HfSn3S8, sheet
functional: DFT (LDA)
ionization potential: 6.80 eV

wurtzite BP (P63mc)
functional: DFT-PBE
formation energy: -0.42 eV/atom
observed: BP (F-43m): formation enthalpy -115.5 kJ/mol (298 K, fluorine combustion calorimetry)

MgZn2O3 (#164), 12 GPa
functional: PBE+D4
static dielectric constant: 15.5

In2GaP2As (P3m1)
functional: DFT (LDA)
elastic constant C33: 138.4 GPa
elastic constant C44: 32.38 GPa
Poisson's ratio (Hill average): 0.279
Vickers hardness (empirical estimate): 5.551 GPa
longitudinal speed of sound in a polycrystal: 4.885 km/s
transverse speed of sound in a polycrystal: 2.704 km/s

Sr2HfZrO6 (#225)
functional: revPBE
calculated smallest direct gap: 3.502 eV

S (Pm-3m)
functional: MACE-MPA-0 (machine-learned potential)
elastic constant C11: 78.09 GPa
elastic constant C12: 108.0 GPa
elastic constant C44: 19.98 GPa

Ru3HgC (#221)
functional: LAK
magnetic moment: 0.55 μB/atom

aluminium antimonide (#216)
functional: rev-vdW-DF2
bulk modulus: 49 GPa
observed: bulk modulus 58.2 GPa

MgZnSe2 (#156), (0001) plane strained biaxially by -0.8%
functional: DFT-PBEsol
strain normal to the (0001) plane: 0.606 %

Lu2Pt8GaSb (#160)
functional: DFT-PBEsol
formation energy: -0.70 eV/atom

Ge3Si3C2 (#25), (001) plane strained biaxially by +2.4%
functional: GFN1-xTB (tight binding)
calculated band gap: 0.00 eV

SnZnTe2 (#166), 4 GPa
functional: PW91
density of states within about 0.2 eV of the Fermi level: 0.320 states/eV per atom
mean Fermi velocity: 8.653 10⁵ m/s

Cr2PAs (Pmn21)
functional: DFT-PBE
longest distance from P to its first shell of neighbours: 2.769 Å

Zn2Hg2S3Se (#25), uniaxial [100] strain of +1.6%, laterally clamped
functional: Stillinger-Weber (force field)
energy relative to the unstrained cell: 2.069 meV/atom
uniaxial stress, positive in tension: 1.784 GPa

NaNi3O2F6 (#14)
functional: PBE+U
largest spin moment on one atom: 1.790 μB

wurtzite indium(III) phosphide (#186)
functional: DFT-PBE
volume: 26.3 Å³/atom
observed: InP (F-43m): volume 25.41 Å³/atom (diffraction)

AuO2 (Fmmm)
functional: rev-vdW-DF2
volume: 16.5 Å³/atom

PbCdS2 (#8), -0.75% uniaxial strain parallel to [001]
functional: PET-OMat-S (machine-learned potential)
energy relative to the unstrained cell: 0.230 meV/atom
uniaxial stress, positive in tension: -0.422 GPa

Zn2SeTe (#156), -1.2% uniaxial strain parallel to [0001]
functional: Stillinger-Weber (force field)
energy relative to the unstrained cell: 0.976 meV/atom
uniaxial stress, positive in tension: -1.015 GPa

Ta2N2PCl (#7), (010) plane strained biaxially by -1%
functional: DFT-PBE
longest distance from P to its first shell of neighbours: 2.525 Å
strain normal to the (010) plane: 0.600 %

CsY2CuS4 (#63)
functional: DFT-PBE
electron effective mass: 0.68 m_e

Ge2PBr, two-dimensional crystal, under an in-plane biaxial strain of +2%
functional: DFT (LDA)
remark: doubtful
hole mass (harmonic mean over directions): 0.278 m_e

nickel monosilicide (#225)
functional: DFT-PBE
density of states within about 0.2 eV of the Fermi level: 0.620 states/eV per atom
mean Fermi velocity: 7.704 10⁵ m/s
energy relative to the Pnma structure: 519.0 meV/atom

magnesia (#223)
functional: DFT (LDA)
volume: 14.1 Å³/atom
observed: MgO (Fm-3m): volume 9.34 Å³/atom (296 K, diffraction)

scandium orthoaluminate (#221)
functional: DFT-PBE
electron effective mass: 0.61 m_e

CsCl-type ruthenium monosilicide (#221)
functional: DFT (LDA)
shear modulus (Hill average): 120.5 GPa
Young's modulus (Hill average): 317.2 GPa
elastic constant C11: 555.8 GPa
elastic constant C12: 154.5 GPa
elastic constant C44: 84.51 GPa
Poisson's ratio (Hill average): 0.317

In6Ga2Te7S (#38), 3 GPa
functional: TPSS
volume: 27.3 Å³/atom

Sr2ZrNbO6 (#87)
functional: DFT-r2SCAN
density: 5.582 g/cm³
mean distance to the nearest neighbour: 2.155 Å
lattice constant a: 5.732 Å
lattice constant c: 8.245 Å
shortest distance from Nb to another atom: 2.021 Å

MnFePtAl (#216)
functional: DFT-PBEsol
density of states within about 0.2 eV of the Fermi level: 0.586 states/eV per atom
mean Fermi velocity: 1.519 10⁵ m/s
spin polarisation near the Fermi level: 86.74 %
shear modulus (Hill average): 85.32 GPa
Young's modulus (Hill average): 225.8 GPa
elastic constant C11: 271.6 GPa

Ga4P2AsSb (I-4), +0.8% biaxial strain in the (110) plane
functional: PET-MAD-S 1.6+D3(BJ) (machine-learned potential)
volume: 22.7 Å³/atom

Sn3CGe2 (I-4m2), +3% uniaxial strain along [110]
functional: DFT-PBEsol
volume: 24.0 Å³/atom

MnCo3 (#187)
functional: SevenNet-0 (machine-learned potential)
remark: without LO-TO splitting
highest zone-center phonon: 307 cm-1